First-principles data

Within RPBE, Hf2Zr3O10 in R-3m, No. 166 (+3% biaxial strain in the (0001) plane) is found to have a theoretical bandgap of 3.44 eV.
Li2BiNbO6 in R-3, No. 148 was studied in PW91 (remark: doubtful: it includes the strain energy of another functional's geometry), where its formation energy per atom equals -1.88 eV atom⁻¹.
CsZn2Al2 in I4/mmm, No. 139 was studied in LDA, where its mass density equals 4.554 g cm⁻³, its mean nearest-neighbour distance equals 2.813 angstrom, its unit cell dimension a equals 4.605 angstrom and its mean distance between the cesium site and the 16 closest atoms equals 3.573 angstrom.
Within PBE, MgZn3O4 in P3m1, No. 156 is found to have a mass density of 4.785 g cm⁻³, a mean nearest-neighbour distance of 1.999 angstrom, a unit cell dimension a of 3.292 angstrom, a lattice parameter c of 10.52 angstrom and a mean distance between the magnesium site and the 4 closest atoms of 1.990 angstrom.
Within PBE, TlGaSeTe in C2, No. 5 (+1.12% shear strain between [100] and [010]) is found to have a theoretical minimum vertical band gap of 0.514 eV.
Al in Fm-3m was studied in PBEsol, where its bulk modulus equals 83 GPa. Experimentally, it has a bulk modulus of 75 GPa (pure, soft).
Within PBE, a 2D form of GeBiSbTe4 (+2% uniaxial strain in its plane, at right angles to a shortest lattice vector) is found to have a strain energy of 2.048 meV atom⁻¹ and a 2D uniaxial stress σ (positive in tension) of 1.521 N/m.
Within PBE, LiInS2 in Pna21 (+1.5% shear strain between [100] and [010]) is found to have a theoretical bandgap of 2.19 eV. In the lab, unstrained LiInS2 (Pna21) shows a band gap of 3.56 eV (295 K, optical transmittance).
CuBiSe2 in R3m, No. 160 was studied in SCAN, where its theoretical bandgap equals 0.00 eV.
Ti4CoNiCu2 in P4mm, No. 99 (+3.6% biaxial strain in the (110) plane) was studied in r²SCAN, where its electronic density of states near the Fermi level (within about 0.2 eV) equals 0.761 states/eV per atom, its spin polarization around the Fermi energy equals -16.46 % and its highest spin moment of any atom equals 1.573 μB.
titanium monosilicide in Fm-3m, No. 225 was studied in LDA, where its electronic density of states near the Fermi level (within about 0.2 eV) equals 0.299 states/eV per atom and its mean Fermi speed equals 3.589 10⁵ m/s.
PZT 60/40 in R3m, No. 160 (-2.4% biaxial strain in the (0001) plane) was studied in LDA, where its directional harmonic mean hole mass ⟨1/mh*⟩⁻¹ equals 0.703 m_0.
Within r²SCAN, NaLi3H4 in Pmmm (remark: doubtful) is found to have an average volume per atom of 9.5 A^3/atom.
MoMnN in P2/c, No. 13 was studied in PBE, where its magnetic moment equals 0.68 Bohr magnetons per atom.
Within LDA, WMoTe4 in P-6m2, No. 187 is found to have an elastic stiffness constant C33 of 53.84 GPa, an elastic stiffness constant C44 of 27.51 GPa and a Poisson's ratio from the Hill-averaged bulk and shear moduli of 0.171.
Within PBE, MnN in P63mc is found to have an electronic density of states near the Fermi level (within about 0.2 eV) of 0.871 states/eV per atom, a mean Fermi speed of 2.647 10⁵ m/s, a spin polarization around the Fermi energy of -28.73 % and a highest spin moment of any atom of 1.476 μB. When MnN (theta-MnN, tetragonally distorted NaCl type, I4/mmm) is measured, the ordered moment is 3.3 μB (for Mn, 300 K, neutron powder diffraction).
TaPbS2 in P63/mmc was studied in PBEsol (remark: doubtful), where its electronic density of states near the Fermi level (within about 0.2 eV) equals 0.342 states/eV per atom.
Ag3Sb in Pmmn, No. 59 was studied in PBEsol, where its electronic density of states near the Fermi level (within about 0.2 eV) equals 0.230 states/eV per atom.
Within HSE06@PBE, anatase-type zirconia in I4_1/amd, No. 141 is found to have a theoretical bandgap of 5.91 eV. Measurements on ZrO2 (P21/c) find a band gap of 5.5 eV.
Within r²SCAN, In2AlSb3 in I-4m2 is found to have an average volume per atom of 33.2 A^3/atom.
Within LDA, zinc-blende indium arsenide (+1.8% shear strain between [001] and [110]) is found to have a theoretical bandgap of 0.00 eV. As measured, unstrained InAs (zinc blende, F-43m) has a band gap of 0.36 eV.
Within WC, Pt2Ni2GeSi3 in Pm (remark: doubtful: it includes the strain energy of another functional's geometry) is found to have a formation energy per atom of -0.58 eV atom⁻¹.
In3Na5O4 in I4/mmm, No. 139 was studied in PBE, where its electronic density of states near the Fermi level (within about 0.4 eV) equals 0.360 states/eV per atom.
Within GFN1-xTB (tight binding), rock-salt silver chloride (+2.4% biaxial strain in the (111) plane) is found to have a lowest zone-center optical phonon frequency (negative if imaginary) of 108.9 cm^-1.